Calculated properties

Formula  Symmetry  Case  Functional  Remark  Cell volume per atom [Å^3/atom]  measured
orthorhombic AuAg2Sn3  Fmm2, orthorhombic  -1% strain applied along the [100] axis  DFT (PBEsol)  -  21.1  -
BaPbFeBiO6  F-43m  spins alternating (001) planes  DFT (PBEsol)  -  13.8  -
tetragonal RbGa3  I-4m2, tetragonal  +2.4% isotropic strain within the (100) plane  DFT (PBE)  -  27.0  -
monoclinic SnGe3Si2N8  Pm, monoclinic  -  PBE+D3(BJ)  -  12.3  -
tetragonal MnPd2Al  I4/mmm, tetragonal  -  DFT (PBEsol)  not the ground state  14.2  -
orthorhombic Hg2STe  Pmmn, orthorhombic  -  PET-MAD-S 1.6 (machine-learned potential)  -  24.9  -
trigonal GeBi4Te7  P-3m1, trigonal  +0.5% isotropic strain within the (0001) plane  rev-vdW-DF2  -  33.4  -
trigonal Ge2As2Te5  P-3m1, trigonal  -1% isotropic strain within the (0001) plane  rev-vdW-DF2  -  27.4  -
cubic perovskite RbGeI3  -  pressurized to 0.5 GPa  DFT (PBE)  -  41.8  RbGeI3 (Pm-3m) at ambient pressure: volume = 43.07 Å³/atom (diffraction)
α-MgSO4  -  -  MACE-MPA-0 (machine-learned potential)  -  11.5  volume = 11.03 Å³/atom (300 K, diffraction)
Ta2NbMoCo8  P3m1  +0.8% biaxial strain in the (0001) plane  PET-OMat-S (machine-learned potential)  -  12.6  -
zinc-blende GaBi  F-43m, cubic  pressurized to 2 GPa  PET-OMAD-S (machine-learned potential)  -  30.3  -
tetragonal MgZnO2  P-4m2, tetragonal  -  DFT (PBEsol)  -  11.8  -
CuPt-ordered InGaSb2  R3m  -  DFT-LDA  -  30.8  -
CoFe2O4  Fd-3m  at 5 GPa  DFT (PBEsol)  -  9.1  -
hcp Ru  P6_3/mmc, hexagonal  pressurized to 4 GPa  DFT (PBE)  -  13.6  Ru (P63/mmc) at ambient pressure: volume = 13.57 Å³/atom (diffraction)
InGa4AsSb4  R3m  -1% biaxial strain in the (0001) plane  PET-OMat-S (machine-learned potential)  -  29.6  -
Ru2N  R-3m  -  DFT (PBEsol)  -  10.8  -
trigonal Ge2SbBiTe5  P3m1, trigonal  -  rev-vdW-DF2  -  30.7  -
trigonal Cd3ZnSe2Te2  P3m1, trigonal  -4.5% strain applied along the [0001] axis  DFT (PBE)  -  30.8  -
trigonal Hf2S2SeTe  P3m1, trigonal  +1.2% isotropic strain within the (0001) plane  rev-vdW-DF2  -  25.1  -
orthorhombic SiGe  Pmm2, orthorhombic  -  PET-MAD-S 1.6 (machine-learned potential)  -  21.4  -
marcasite-type RuAs2  Pnnm  +0.75% uniaxial strain along [010]  DFT (PBEsol)  -  16.6  unstrained RuAs2 (Pnnm): volume = 16.61 Å³/atom (diffraction)
GeZnTe2  I4/mcm  -  DFT (PBE)  -  27.4  -
WC-type MoN  P-6m2  -  DFT (PBEsol)  -  9.9  MoN (P63mc): volume = 10.01 Å³/atom (diffraction)
orthorhombic Pb3ZrSn2O9  Pmm2, orthorhombic  +1% isotropic strain within the (001) plane  r2SCAN meta-GGA  -  14.2  -
MnFeAs  P4/nmm  +1.5% biaxial strain in the (001) plane  PET-OMat-S (machine-learned potential)  -  13.9  unstrained MnFeAs (P4/nmm): volume = 14.00 Å³/atom (diffraction)
tetragonal NdInOS  P4/nmm, tetragonal  -  DFT (PBEsol)  -  19.6  -
TaNbRu6  P4/mmm  -  PET-OMat-S (machine-learned potential)  -  14.8  -
orthorhombic TiAl2  Cmcm, orthorhombic  -  EAM (force field)  doubtful: it relaxed to a cell whose proportions differ from the given one's by over 8%  17.2  TiAl2 (Cmmm): volume = 16.09 Å³/atom (diffraction)
tetragonal WReO6  P4/mmm, tetragonal  +1.5% isotropic strain within the (001) plane  SevenNet-0 (machine-learned potential)  -  14.4  -
rhombohedral Zr2CSi  R-3m, rhombohedral  pressurized to 2 GPa  DFT (PBEsol)  -  15.6  -